DFT results

HfWPd2Si2 (Pmn21)
functional: DFT (PBEsol)
average volume per atom: 14.9 Å^3/atom

half-Heusler CePtBi
functional: PET-OMat-S (machine-learned potential)
average volume per atom: 27.0 Å^3/atom

Ge4RuP4 (No. 1)
functional: DFT (PBEsol)
average volume per atom: 17.9 Å^3/atom

La2SSe2 (No. 63)
functional: SevenNet-l3i5+D3(BJ) (machine-learned potential)
average volume per atom: 27.9 Å^3/atom

In2MnHfTiS6 (No. 5)
functional: DFT (r2SCAN)
average volume per atom: 22.8 Å^3/atom

In2Se (C2/m)
functional: PET-OMAD-S (machine-learned potential)
average volume per atom: 26.1 Å^3/atom

SnGe2SiSe4S4 (P2)
functional: MS1
average volume per atom: 27.9 Å^3/atom

TaNbPd10Ag4 (No. 65)
functional: MACE-MPA-0 (machine-learned potential)
average volume per atom: 16.2 Å^3/atom

BaMg2Zn2Ge2 (R-3m)
functional: DFT (r2SCAN)
average volume per atom: 21.8 Å^3/atom

Mg2Zn2S3Se (P4/mmm)
functional: AM05
average volume per atom: 17.8 Å^3/atom

WSeTe (No. 59)
functional: rVV10
average volume per atom: 24.2 Å^3/atom

PdPtAg2O4 (No. 10)
functional: DFT-LDA
average volume per atom: 12.8 Å^3/atom

WRuCuNi (No. 47)
functional: HSEsol
average volume per atom: 12.5 Å^3/atom

Cr2B (I4/mcm)
functional: DFT (PBEsol)
average volume per atom: 9.1 Å^3/atom
expt.: volume 9.67 Å³/atom (diffraction)

InGa2Sb3 (Cmc21)
functional: DFT (r2SCAN)
average volume per atom: 30.8 Å^3/atom

MgLaPtIn3 (No. 51)
functional: MACE-MPA-0 (machine-learned potential)
average volume per atom: 23.7 Å^3/atom